Computed values

orthorhombic NiLiAsO4 in Imma by r2SCAN+U => bulk modulus B 148 GPa
rhombohedral In2Zn3Te6 in R3 by r2SCAN+rVV10 => bulk modulus B 37 GPa
tetragonal Co9Ge4B2 in I-42m by r2SCAN => bulk modulus B 207 GPa
beta-beryllium monoxide by r2SCAN => bulk modulus B 213 GPa [experiment: BeO (P63mc): bulk modulus = 220 GPa]
rhombohedral In3Se2 in R-3m by r2SCAN => bulk modulus B 38 GPa
orthorhombic potassium tetrafluorocuprate(II) in Cmce by r2SCAN+U => bulk modulus B 44 GPa [experiment: K2CuF4 (tetragonal): bulk modulus = 37.63 GPa (298 K, adiabatic, Hill average of single-crystal constants, Brillouin scattering)]
monoclinic V3Nb2Si4 in P21/c by r2SCAN => bulk modulus B 199 GPa
ScTaN2 in P63/mmc by r2SCAN => bulk modulus B 293 GPa
tetragonal GaZn3Cu4 in P4/mmm by r2SCAN => bulk modulus B 134 GPa
hexagonal InPdLa in P-62m by r2SCAN+rVV10 => bulk modulus B 84 GPa
tetragonal ZrCrO4 in I41/amd by r2SCAN+U => bulk modulus B 252 GPa
orthorhombic Nb2BN in Cmcm by PBEsol => bulk modulus B 305 GPa
Er2GeSi2 in Immm by r2SCAN => bulk modulus B 87 GPa
SnV4O12 in C2 by r2SCAN => bulk modulus B 45 GPa
orthorhombic La4P3Se in Cmmm by r2SCAN => bulk modulus B 76 GPa
hexagonal Ba3Te2O9 in P63/mmc by r2SCAN+rVV10 => bulk modulus B 81 GPa
triclinic Ga2Si4O11 in P-1 by r2SCAN+rVV10 => bulk modulus B 68 GPa
SbAsTe3 in C2/m by r2SCAN+rVV10 => bulk modulus B 26 GPa
tetragonal spinel manganese orthotitanate by r2SCAN+U => bulk modulus B 156 GPa
monoclinic CrLaPO6 in Cc by r2SCAN+U => bulk modulus B 173 GPa
monoclinic Bi2CaO4 in C2/m by r2SCAN+rVV10 => bulk modulus B 56 GPa
monoclinic ScLiGe2O6 in P21/c by r2SCAN => bulk modulus B 88 GPa [experiment: bulk modulus = 85.6 GPa (single crystal, single-crystal X-ray diffraction in a diamond-anvil cell)]
monoclinic palladium disulfide in C2/c by r2SCAN => bulk modulus B 61 GPa
tetragonal SnHfSc in P4/nmm by r2SCAN => bulk modulus B 88 GPa
monoclinic Hf4C3N in C2/m by r2SCAN => bulk modulus B 255 GPa
orthorhombic Al9Co3Nd2 in Cmcm by r2SCAN => bulk modulus B 114 GPa
BeGa2O4 in Pnma by r2SCAN+U => bulk modulus B 220 GPa
Ta4FeGa in P4/mcc by r2SCAN => bulk modulus B 201 GPa
trigonal Zr3HfN2 in P-3m1 by r2SCAN => bulk modulus B 161 GPa
La7PBr12 in R-3 by r2SCAN+rVV10 => bulk modulus B 21 GPa
orthorhombic chromium selenide bromide in Pmmn by r2SCAN+rVV10 => bulk modulus B 31 GPa
orthorhombic TaHfC in Pnma by r2SCAN => bulk modulus B 213 GPa